We ran HISS on chalcopyrite-type zinc tin antimonide (-1% [110] uniaxial strain) and found that its theoretical band gap is 0.87 eV. Measurements on unstrained ZnSnSb2 (I-42d) find a band gap of 0.4 eV.

We ran HSE12s on orthorhombic Zr3WSi2 in Fmm2 and found that its theoretical band gap is 0.00 eV.

When monoclinic Cu2Al2SeS3 in C2 is calculated with HSE06, the theoretical band gap is 2.86 eV.

We ran PBEsol on tetragonal FePt2Ni in P4/mmm (-2.25% strain along [001], no Poisson relaxation) and found that its theoretical band gap is 0.00 eV.

When hexagonal Co3Si in P63/mmc is calculated with LDA, the theoretical band gap is 0.00 eV. Experimentally, Co3Si (phase not stated) has a band gap of 0 eV (metallic, no gap).

We ran HSE06 on Zn5S4Se in R3m and found that its theoretical band gap is 2.66 eV.

We ran HSE06 on monoclinic trilithium tantalate (Li3TaO4) in C2/m (-2% isotropic strain within the (001) plane) and found that its theoretical band gap is 3.60 eV. In the lab, unstrained Li3TaO4 (alloy, Fm-3m) shows a band gap of 4.65 eV.

We ran DD-RSH-CAM on HgZn3Se4 in R3m (on the lattice of HgZn3S4) and found that its theoretical band gap is 1.94 eV.

When Al3BN3P in P3m1 is calculated with MN12-L, the theoretical band gap is 1.72 eV.

We ran r2SCAN on La2Ti4Co3Ir in Amm2 and found that its theoretical band gap is 0.00 eV.

We ran HSE06 on orthorhombic InAl2As3 in Imm2 (4 GPa) and found that its theoretical band gap is 1.95 eV.

When orthorhombic Cd3Hg3Se2Te4 in C222 is calculated with HSE06, the theoretical band gap is 0.61 eV.